formula & space group & case & theory & remark & result & lab value \\
\hline
Cd4SSe2Te & P3m1 & -1.5% biaxial strain in the (0001) plane & GGA-PBE & - & E_strained − E_unstrained 3.468 meV atom⁻¹; average in-plane normal stress (+ tensile, − compressive) -1.152 GPa & - \\
NaGaSeTe & R3m, rhombohedral & using the InGaSeTe cell parameters & LDA & - & DOS near E_F (about ±0.2 eV) 0.941 states/eV per atom; ⟨v_F⟩ 2.850 10⁵ m/s & - \\
wurtzite GaP & P6_3mc, hexagonal & - & PBE0 & - & computed band gap E_g 2.91 eV & GaP (P63mc): band gap = 2.19 eV (nanostructure, film, 10 K, photoluminescence excitation) \\
La2Ag2Hf3O10 & I4/mmm, tetragonal & using the La2Ag2Ti3O10 cell parameters & PBE+U & doubtful & hole effective mass (harmonic mean over directions) 2.027 m₀ & - \\
Cs2NaBiF6 & Fm-3m, cubic & - & LDA+U & - & hole effective mass (harmonic mean over directions) 5.176 m₀ & - \\
tetragonal BaCu2S2 & - & - & PET-MAD-S 1.6 (machine-learned potential) & without LO-TO splitting & ω_max(Γ) 296 1/cm & - \\
ordered AlP0.8Sb0.2 & I-4, tetragonal & - & GFN1-xTB (tight binding) & without LO-TO splitting & ω_max(Γ) 414 1/cm & - \\
MgAu4Sn & F-43m, cubic & - & MACE-MPA-0 (machine-learned potential) & - & incompressibility 84 GPa & - \\
ordered WSe1.75Te0.25 & Cm, monoclinic & biaxially strained by +2.4% in the (100) plane, cell otherwise fixed & PBE+D3(BJ) & - & computed E_g^dir 1.083 eV & - \\
Sr2ZnN2 & I4/mmm & +2% biaxial strain in the (100) plane & GLLB-SC & - & computed E_g^dir 2.150 eV & - \\
Cs2SiF6 & Fm-3m, cubic & - & GW (G0W0@PBEsol) & - & computed band gap E_g 11.01 eV & - \\
K2TiF6 & P-3m1, trigonal & - & GGA-PBE & - & computed band gap E_g 4.89 eV & - \\
CsLaTi2Se6 & P-6m2 & - & r²SCAN & - & DOS near E_F (about ±0.2 eV) 0.322 states/eV per atom & - \\
AgBiSeTe & R3m, rhombohedral & biaxially strained by +2.4% in the (11-20) plane, cell otherwise fixed & revPBE+D3(BJ) & - & computed E_g^dir 0.838 eV & - \\
Hf4Ti2CN5 & P-3m1, trigonal & - & PET-OMAD-S (machine-learned potential) & - & G_H 144.1 GPa; VRH Young's modulus 361.7 GPa; C11 460.0 GPa; C12 158.8 GPa; C13 110.4 GPa; C33 535.8 GPa & - \\
ordered W0.75Mo0.25O3 & I4mm, tetragonal & - & rev-vdW-DF2 & doubtful & hole effective mass (harmonic mean over directions) 1.601 m₀ & - \\
Hf3Si3N8 & Pm & - & GGA-PBEsol & - & D_calc 6.690 g/cm^3; ⟨d_NN⟩ 1.834 Å; lattice parameter along the a axis 7.852 Å; b 3.168 Å; unit-cell parameter c 7.962 Å; lattice angle β of the conventional cell 113.5 degrees & - \\
PtCu3 & C2/m, monoclinic & - & MACE-MPA-0 (machine-learned potential) & - & average volume per atom 13.1 Å³/atom & - \\
Ba3Mn2O6 & R-3c & - & PBE+U & - & largest on-site spin moment 4.550 μ_B & - \\
Cs4SrMn3F12 & R-3m & - & PBE+U & - & lattice parameter along the a axis 6.534 Å; unit-cell parameter c 32.33 Å & - \\
HfZrVRe3 & P6_3mc, hexagonal & +1.5% equibiaxial strain in (0001) & GGA-PBE & - & DOS near E_F (about ±0.4 eV) 0.785 states/eV per atom; E_strained − E_unstrained 9.192 meV atom⁻¹; average in-plane normal stress (+ tensile, − compressive) 5.660 GPa & - \\
Hf2TiSe6 & - & isolated sheet, in-plane uniaxial ε = +2%, ⊥ shortest lattice translation, other dimensions kept constant & GGA-PBEsol & doubtful: the gap is so narrow that the bands may be crossed or inverted & computed band gap E_g 0.02 eV & - \\
Mg2GeSiO6 & R3 & +1% biaxial strain in the (0001) plane & r²SCAN & - & computed E_g^dir 5.218 eV & - \\
RhCo4 & R-3m, rhombohedral & ε_[0001] = +1%, uniaxial & GGA-PBEsol & - & average volume per atom 11.3 Å³/atom & - \\
CdZn3S2Te2 & P-4m2, tetragonal & biaxially strained by +1.6% in the (001) plane, cell otherwise fixed & CHGNet 0.3.0 (machine-learned potential) & doubtful: it relaxed to a cell whose proportions differ from the given one's by over 8% & E_strained − E_unstrained 3.241 meV atom⁻¹; average in-plane normal stress (+ tensile, − compressive) 1.115 GPa & - \\
Na4ZrCO6 & C2, monoclinic & +1.5% equibiaxial strain in (010) & GGA-PBE & - & lattice parameter along the a axis 11.30 Å; b 5.910 Å; unit-cell parameter c 6.399 Å; D_calc 2.703 g/cm^3; ⟨d_NN⟩ 1.838 Å; minimum first-shell distance around Na 2.235 Å & - \\
PbSiCSn & P3m1, trigonal & - & PET-MAD-S 1.6 (machine-learned potential) & - & G_H 18.51 GPa; VRH Young's modulus 50.05 GPa; C11 83.71 GPa; C12 26.51 GPa; C13 53.00 GPa; C33 88.74 GPa & - \\
Ca2TiRuO6 & Fm-3m, cubic & - & r²SCAN & - & computed band gap E_g 0.00 eV & - \\
W2MoS3Se3 & Cm, monoclinic & +1.5% equibiaxial strain in (001) & PBE+D3(BJ) & - & maximum distance from S to its first-shell neighbors 2.429 Å; out-of-plane strain ε_⊥ for the (001) orientation -0.866 % & - \\
WMoS2Te2 & P-6m2, hexagonal & +0.8% equibiaxial strain in (10-10) & rev-vdW-DF2 & - & unit-cell parameter c 13.36 Å; D_calc 7.620 g/cm^3; ⟨d_NN⟩ 2.583 Å; minimum first-shell distance around Mo 2.454 Å; maximum distance from Mo to its first-shell neighbors 2.463 Å; out-of-plane strain ε_⊥ for the (10-10) orientation -0.293 % & - \\
PbBr2 & P6_3mc, hexagonal & - & GW (G0W0@PBE) & - & computed band gap E_g 3.71 eV & PbBr2 (Pnma): band gap = 4.1 eV (8 K, two-photon excitation spectroscopy) \\
cubic PbZrO3 & Pm-3m & - & r2SCAN+rVV10 & doubtful & hole effective mass (harmonic mean over directions) 1.557 m₀ & - \\